DFT results

Q: What does DFT (PBEsol) give for CdZn2SSe2 (space group Imm2)?
A: The computed energy band gap is 1.11 eV.

Q: What does HISS give for BaSr2Cd (space group I4/mmm)?
A: The computed energy band gap is 0.00 eV.

Q: What does DFT-LDA give for trigonal TiAgKF6 (space group P312)?
A: The computed energy band gap is 2.31 eV.

Task: estimate the HSE06 hybrid DFT result for cubic strontium dichloride.
Answer: computed energy band gap 6.47 eV
As measured, SrCl2 (Fm-3m) has a band gap of 7.5 eV (Cl K and L2).